C4H6CuN3 (I-42d): calculated and measured properties

Volume: expt.: 9.29 Å³/atom (293 K, diffraction) | calculated: r²SCAN+rVV10 8.72 Å³/atom